GFN1-xTB (tight binding) predicts that α-Si3N4 in P31c (-3% biaxial strain in the (0001) plane) has an atomic volume of 11 Å3/atom. As measured, unstrained Si3N4 (P31c) has a volume of 10.49 Å³/atom (diffraction).